{"formula": "B2 IrAl", "xc": "BEEF-vdW", "ΔEf [eV atom⁻¹]": -0.95, "measured": "formation enthalpy -185 kJ/mol (give or take 0.018, by direct synthesis calorimetry)"}
{"formula": "ZrB12", "sg": "Fm-3m", "xc": "MS2", "ΔEf [eV atom⁻¹]": -0.25}
{"formula": "Pb3Bi(PO4)3", "sg": "Cc", "xc": "LAK", "ΔEf [eV atom⁻¹]": -2.15}
{"formula": "CsCl-type TiOs", "xc": "r2SCAN+rVV10", "ΔEf [eV atom⁻¹]": -0.80}
{"formula": "zinc-blende ZnSe", "sg": "F-43m", "xc": "optB88-vdW", "ΔEf [eV atom⁻¹]": -0.72, "measured": "formation enthalpy -163 kJ/mol (298 K)"}
{"formula": "Ba2GdInTe5", "sg": "Cmc21", "xc": "BEEF-vdW", "ΔEf [eV atom⁻¹]": -1.35}
{"formula": "Ca5(BO3)3F", "sg": "Cm, #8", "xc": "BEEF-vdW", "ΔEf [eV atom⁻¹]": -3.06}
{"formula": "anatase titanium(IV) oxide", "sg": "I4_1/amd, #141", "xc": "r²SCAN", "ΔEf [eV atom⁻¹]": -3.33, "measured": "formation enthalpy -939.7 kJ/mol (anatase, 298 K)"}
{"formula": "CsTmCdTe3", "sg": "Cmcm, #63", "xc": "HSE06, corrected for spin-orbit coupling", "ΔEf [eV atom⁻¹]": -1.24}
{"formula": "A-type Pr2O3", "sg": "P-3m1", "xc": "r2SCAN+D4", "ΔEf [eV atom⁻¹]": -3.60, "measured": "formation enthalpy -432.5 kcal/mol (hexagonal, 298 K)"}
{"formula": "calcite-type cadmium(II) carbonate", "xc": "HSE06", "ΔEf [eV atom⁻¹]": -1.42, "measured": "formation enthalpy -747 kJ/mol (G0_1, 298 K)"}
{"formula": "cubic silicon diphosphate", "sg": "Pa-3, #205", "xc": "r2SCAN0", "ΔEf [eV atom⁻¹]": -2.55}
{"formula": "wurtzite-stannite copper cadmium germanium sulfide", "xc": "OFR2", "ΔEf [eV atom⁻¹]": -0.46}
{"formula": "Fe2Ge3", "sg": "P-4c2, #116", "xc": "PBEsol", "ΔEf [eV atom⁻¹]": -0.21}
{"formula": "indium monoantimonide", "xc": "HSEsol", "ΔEf [eV atom⁻¹]": -0.20, "measured": "formation enthalpy -30.5 kJ/mol (298.15 K)"}
{"formula": "CaFeSi2O6", "sg": "C2/c, #15", "xc": "r2SCANh", "ΔEf [eV atom⁻¹]": -2.88, "measured": "formation enthalpy -2839 kJ/mol, or -2.9422 eV/atom (clinohedenbergite, 298 K, assessed, adjusted to phase-equilibrium data)"}
{"formula": "D024 TiPd3", "sg": "P6_3/mmc, #194", "xc": "HSE06+D3", "ΔEf [eV atom⁻¹]": -0.78, "measured": "formation enthalpy -260 kJ/mol"}
{"formula": "TbIG", "sg": "Ia-3d, #230", "xc": "LAK", "ΔEf [eV atom⁻¹]": -2.65}
{"formula": "rutile manganous fluoride", "sg": "P4_2/mnm, #136", "xc": "SCAN", "ΔEf [eV atom⁻¹]": -2.85, "measured": "formation enthalpy -2.732 eV/atom (298 K)"}
{"formula": "Tl2CdSnSe4", "sg": "I-42m, #121", "xc": "MS2", "ΔEf [eV atom⁻¹]": -0.44}
{"formula": "NdScO3", "sg": "Pnma", "xc": "r2SCAN0", "ΔEf [eV atom⁻¹]": -3.88}
{"formula": "full-Heusler Ru2VGe", "xc": "PBEsol", "ΔEf [eV atom⁻¹]": -0.37}
{"formula": "lithium calcium aluminium fluoride (LiCAF)", "xc": "BEEF-vdW", "ΔEf [eV atom⁻¹]": -3.72}
{"formula": "chalcopyrite CdGeP2", "sg": "I-42d", "xc": "BLYP", "ΔEf [eV atom⁻¹]": -0.14, "measured": "formation enthalpy -0.252 eV/atom"}